1. CuFe3 in I4/mmm: GGA-PBEsol volume 11.2 A^3/atom
2. CdSiPBi in I212121: GGA-PBEsol formation enthalpy 0.10 eV per atom
3. ZrPt2S2Se4 in Cm: BEEF-vdW volume 24.5 A^3/atom
4. ordered Ba0.2Sr0.6Ca0.2O in Cm: r²SCAN ρ 4.983 g/cm^3, average nearest-neighbor distance ⟨d_NN⟩ 2.476 angstrom, unit-cell parameter a 11.52 angstrom, unit-cell edge length b 5.191 angstrom, c-axis lattice parameter 8.169 angstrom, β (conventional cell) 134.8 deg
5. Pt2Ge3SeTe4 in Imm2: DFT-LDA density of states within about 0.2 eV of the Fermi energy 0.439 states/eV per atom
6. SrCaSi in P42/mmc: HSE (remark: doubtful: it includes the strain energy of another functional's geometry) formation enthalpy -0.41 eV per atom
7. AuPdZr4 in P4/mmm: r2SCAN+SOC density of states within about 0.2 eV of the Fermi energy 0.553 states/eV per atom
8. HfTa2NbC4 in Pmmm, on the lattice of VTa2NbC4: SG4 density of states within about 0.2 eV of the Fermi energy 0.291 states/eV per atom
9. BaCdGaGe2 in I-4m2: r2SCAN+SOC volume 24.3 A^3/atom
10. Al2Ga2N3Sb in Cm: GGA-PBEsol (remark: without LO-TO splitting) highest optical phonon frequency at Γ 879 cm-1
11. Zn6Zr2Sc in P6/mmm: AM05 density of states within about 0.2 eV of the Fermi energy 0.708 states/eV per atom
12. Ag2CaGeS4 in I222: DFT-LDA (remark: without LO-TO splitting) highest optical phonon frequency at Γ 389 cm-1
13. ordered In2As0.5P0.5Bi in I-4, under biaxial strain of +1.5% in the (001) plane, other dimensions fixed: sX-LDA computed electronic band gap 0.00 eV
14. ScHg2CuTe4 in Cm: r²SCAN volume 32.8 A^3/atom
15. AgSc5Se8 in F-43m: GGA-PBEsol birefringence (n_e − n_o) 0.000
16. Pd4SO3 in I-42m: r²SCAN volume 13.9 A^3/atom
17. Pd2CuCo9 in Immm: HSE12s (remark: doubtful: the cell isn't fully relaxed) volume 13.5 A^3/atom
18. SiS2 in Pna21, biaxially strained by -0.75% in the (001) plane: GGA-PBEsol E_strained − E_unstrained 0.520 meV per atom, mean in-plane stress (negative in compression) -0.528 GPa
19. CuCo3Ti4 in Pmmm, shear strain of +3% between the [100] and [010] directions: vdW-DF2 computed electronic band gap 0.00 eV
20. chalcopyrite CuGaSe2 in I-42d, +1% biaxial strain in the (100) plane: HISS computed minimum direct energy gap 1.934 eV, E_strained − E_unstrained 1.240 meV per atom, mean in-plane stress (negative in compression) 0.904 GPa [experiment: unstrained CuGaSe2 (chalcopyrite, I-42d): band gap = 1.68 eV]
21. Pt3In in Cmmm: r2SCAN+SOC volume 16.3 A^3/atom [experiment: Pt3In (Pm-3m): volume = 15.86 Å³/atom (diffraction)]
22. triclinic MoMgSr2O6: HSE computed electronic band gap 3.62 eV [experiment: optical gap = 2.7 eV (at room temperature, from the onset of optical absorption)]
23. ordered Si3Sn0.5Ge1.5C in Fmm2: HSE12s volume 18.5 A^3/atom
24. Ga2CuAuO4 in P-6m2: GGA-PBEsol (remark: doubtful: the gap is so narrow that the bands may be inverted) orientationally averaged effective hole mass (harmonic average) 0.408 m0